Calculated properties

We ran r²SCAN on HfNbGaC (#166) and found that its magnetic moment is 0.00 μB/atom.

Experiment gives Mn2FeSbO6 (ilmenite-type, Fe/Sb disordered, R-3) a saturation moment per atom of 0.435 μB (ceramic, 10 K, SQUID magnetometry). We ran r2SCAN+rVV10 on Mn2FeSbO6 (#146) and found that its magnetic moment is 0.50 μB/atom.

When SrCaPb (#166) is calculated with r²SCAN, the magnetic moment is 0.00 μB/atom.

We ran r2SCAN+rVV10 on B4O5S (#11) and found that its magnetic moment is 0.00 μB/atom.